| Formula | Symmetry | measured | Theory | Elastic stiffness c33 [GPa] | Elastic stiffness c44 [GPa] | Elastic stiffness c66 [GPa] |
|---|---|---|---|---|---|---|
| mullite-type BiMn2O5 | - | - | rev-vdW-DF2 | 275 | 80.3 | 68.6 |
| eitelite Na2Mg(CO3)2 | - | - | optB86b-vdW | 102 | 23.9 | 65.3 |
| wurtzite CdSe | P63mc, no. 186 | C33 84.3 GPa, C44 13.4 GPa, C66 14.5 GPa (300 K) | AM05 | 80.3 | 13.7 | 15.5 |
| ScAlO3 perovskite | Pnma, no. 62 | - | rev-vdW-DF2 | 386 | 118 | 156 |
| cubic SrTiO3 | Pm-3m | C44 123 GPa (cubic, single crystal) | revTPSS | 342 | 115 | 115 |
| Zn4Si2O7(OH)2·H2O | Imm2, no. 44 | - | HSE | 120 | 18.7 | 25.1 |
| chalcopyrite CdSnAs2 | I-42d, no. 122 | - | HSE | 77.0 | 36.3 | 35.0 |
| vaesite (NiS2) | - | - | vdW-DF2 | 114 | 46.8 | 46.8 |
| zinc-blende BP | - | C44 160 GPa (293 K) | r²SCANh | 368 | 201 | 201 |
| rutile GeO2 | P42/mnm, no. 136 | C33 599.4 GPa (single crystal, ultrasonics), C44 161.5 GPa (single crystal, ultrasonics), C66 258.4 GPa (rutile structure, 298 K) | HSE | 603 | 158 | 262 |
| antigorite m = 17 (Mg48Si34O85(OH)62) | - | - | HSE06+D3 | 190 | 71.5 | 18.2 |
| HgTe | F-43m, no. 216 | C44 20.5 GPa (zincblende, 300 K) | rev-vdW-DF2 | 46.0 | 18.0 | 18.0 |